VPtS₂Se₂ [P3m1]; r2SCAN-L; density of electronic states g(E) within roughly 0.2 eV on either side of the Fermi level: 0.412 states/eV per atom; spin polarization near the Fermi level: 73.69 %; largest atomic spin magnetic moment: 1.325 μ_B
SeO₂ [P4₂/mbc]; HISS; theoretical min. direct gap: 6.128 eV
SrCoSi [P4/nmm]; HSE06 (remark: without LO-TO splitting); maximum zone-center phonon frequency (no LO-TO splitting): 407 cm-1
AlB₂ [P6/mmm]; r2SCAN; electron-phonon resistivity at 300 K: 3.9 μΩ-cm
Mo2Si [I4/mcm]; HISS; density of electronic states g(E) within roughly 0.4 eV on either side of the Fermi level: 0.534 states/eV per atom
ZrTiMo [I4mm]; PBEsol; elastic tensor component C44: -12.34 GPa; isotropically averaged Drude plasma energy: 4.429 eV; free-carrier plasma energy in the ab plane: 4.961 eV; free-carrier plasma energy in the c direction: 3.104 eV; direction-averaged ρλ: 7.441 10⁻¹⁶ Ω m²; ρλ perpendicular to the c-axis: 6.064 10⁻¹⁶ Ω m²
InGaAlN₃ [Cm], +1.6% isotropic strain within the (010) plane; r2SCAN; ΔE vs. the undeformed cell: 7.256 meV atom⁻¹; average in-plane normal stress (+ tensile, − compressive): 6.027 GPa
antiperovskite La₃InO, under an applied pressure of 0.5 GPa; r2SCAN; density of electronic states g(E) within roughly 0.2 eV on either side of the Fermi level: 0.583 states/eV per atom
Ti₂MoC₂Si [P3m1]; vdW-DF2; density of electronic states g(E) within roughly 0.4 eV on either side of the Fermi level: 0.484 states/eV per atom
ordered Na₂Al₀.₅In₀.₅I₃ [C2/m]; HSE06 (remark: doubtful: it includes the strain energy of another functional's geometry); ΔH_mix relative to Na₂AlI₃ (Immm) and Na₂InI₃ (Immm): 0.707 meV atom⁻¹
VFeCoZn [F-43m]; LDA; theoretical Eg: 0.00 eV
Sc₆TeS₁₂ [R3̄]; SevenNet-0 (machine-learned potential); elastic tensor component C44: 25.69 GPa; polycrystalline Poisson's ratio ν (Hill average): 0.354; longitudinal acoustic velocity (polycrystalline average): 5.588 km s⁻¹; polycrystalline transverse sound velocity: 2.653 km s⁻¹; elastic-constant Debye temperature TD: 321.6 K
Mg₃BN₃ [P4/mmm], -1.2% strain applied along the [110] axis; r2SCAN; volume: 10.6 A^3/atom [measured: unstrained Mg3BN3 (P63/mmc): volume 12.46 Å³/atom (diffraction)]
ordered Cd₀.₂₅Zn₀.₇₅S₀.₂₅Se₀.₇₅ [P3m1]; PBEsol; lowest optical phonon frequency at Γ (imaginary shown as negative): 33.08 cm-1
Y₂SnSe₄ [C2/m]; HSE06; formation enthalpy: -1.62 eV/atom
V₈Pd [I4/mmm], under an applied pressure of 4.5 GPa; LDA; density of electronic states g(E) within roughly 0.2 eV on either side of the Fermi level: 0.965 states/eV per atom